| formula | symmetry | case | method | remark | top zone-centre optical mode [cm^-1] | lab value |
|---|---|---|---|---|---|---|
| aluminum nitride | F4̄3m | - | LDA | without LO-TO splitting | 669 | AlN (F-43m): highest zone-centre phonon 646 cm⁻¹ (film, infrared spectroscopic ellipsometry) |
| AlB3N4 | Pmm2 | at 1.5 GPa | GFN1-xTB (tight binding) | doubtful: it relaxed to a cell whose proportions differ from the given one's by over 8%; without LO-TO splitting | 1454 | - |
| Ta2Mo2CN3 | C2/m | - | MACE-MPA-0 (machine-learned potential) | doubtful: it relaxed to a cell whose proportions differ from the given one's by over 8%; without LO-TO splitting | 567 | - |
| Pb₃SnSeTe₃ | P4/mmm | - | PBE | without LO-TO splitting | 113 | - |
| GeHf₂N₄ | P2₁/m | - | PET-OMat-S (machine-learned potential) | without LO-TO splitting | 849 | - |
| HgZn₄S₅ | I4̄m2 | - | Stillinger-Weber (force field) | without LO-TO splitting | 462 | - |
| niobium ditelluride | R3m | on the lattice of MoTe2 | r2SCAN+rVV10 | without LO-TO splitting | 272 | unstrained NbTe2 (monoclinic distorted 1T, C2/m): highest zone-centre phonon 254.1 cm⁻¹ (Raman spectroscopy) |
| Al₄AsP₃ | P4̄3m | +0.75% biaxial strain in the (111) plane | MACE-MPA-0 (machine-learned potential) | without LO-TO splitting | 398 | - |
| rock-salt TiN | Fm-3m | -3.6% uniaxial strain along [111], other dimensions held | GFN1-xTB (tight binding) | without LO-TO splitting | 320 | - |
| Sr2TiPbO6 | P4/mmm | - | PBE | without LO-TO splitting | 727 | - |
| CsPbBr₂I | P4/mmm | +0.8% biaxial strain in the (100) plane | PBEsol | without LO-TO splitting | 88 | - |
| galena (lead(II) sulfide) | - | - | LDA | without LO-TO splitting | 58 | highest zone-centre phonon 65 cm⁻¹ (at 300 K) |